Na2Li4MnCl8 (sodium lithium manganese chloride) (I4/mmm, #139)
functional: DFT-LDA
calculated band-gap energy: 1.80 eV

1T-PtS2, 2D sheet, 1-layer
functional: HSE06@PBE
calculated band-gap energy: 2.66 eV
measured: PtS2 (1T layered, P-3m1): band gap = 1.03 eV (few layers, film, 3.8 nm, 77 K, STS)

hexagonal CdSe, (10-10) surface plane, slab thickness = 11.2 Å
functional: HSE06 hybrid DFT
calculated band-gap energy: 2.07 eV
measured: bulk CdSe (P63mc): band gap = 1.7 eV (bulk)

Ge4SnSiN8 (Pm)
functional: PBE0
calculated band-gap energy: 4.11 eV

BeSnAs2 (beryllium tin arsenide) (R3m, #160)
functional: HSE06 hybrid DFT
calculated band-gap energy: 0.68 eV

hexagonal close-packed Pb, (0001) surface plane, slab thickness = 11.7 Å
functional: WC
calculated band-gap energy: 0.00 eV
measured: bulk Pb (Fm-3m): band gap = 0 eV (a metal, no gap)

Li2VAlO4, (100) film, about 10 Å thick (on the ordered crystal's own axes)
functional: r2SCAN meta-GGA
calculated band-gap energy: 0.91 eV

CdPSe3 (R-3, #148)
functional: GLLB-SC
calculated band-gap energy: 2.25 eV
measured: band gap = 2.28 eV (rhombohedral)

CdHg2Zn3Se6 (cadmium mercury zinc selenide) (Cm, #8), (0 1 0) surface plane, slab thickness = 6.3 Å
functional: HSE06@PBE
calculated band-gap energy: 2.06 eV

Zn2SeTe (P3m1, #156)
functional: HSEsol
calculated band-gap energy: 1.39 eV
measured: ZnSe0.5Te0.5 (alloy, F-43m): band gap = 2.3 eV

monoclinic KO3Cl
functional: PBE+D3
calculated band-gap energy: 5.08 eV
measured: band gap = 8.0 eV (reflection and photoemission yield spectra)

GaAl4 (C2/m), (001) surface, 6.1 Å film
functional: GGA-PBEsol
calculated band-gap energy: 0.00 eV

Y7InO12 (yttrium indium oxide) (Pm, #6)
functional: revTPSS
calculated band-gap energy: 3.02 eV

stishovite (SiO2), (0 0 1) surface plane, slab thickness = 6.7 Å
functional: HSE06@PBE
calculated band-gap energy: 4.28 eV
measured: bulk SiO2 (P42/mnm): optical gap = 8.75 eV (single crystal, 290 K, optical absorption threshold)

SnGeS2 (Pmc21, #26), 2D sheet, N = 3 layers
functional: HSE06@PBE
calculated band-gap energy: 1.08 eV

Ge6SnC (Cm, #8)
functional: GGA-PBEsol
calculated band-gap energy: 0.00 eV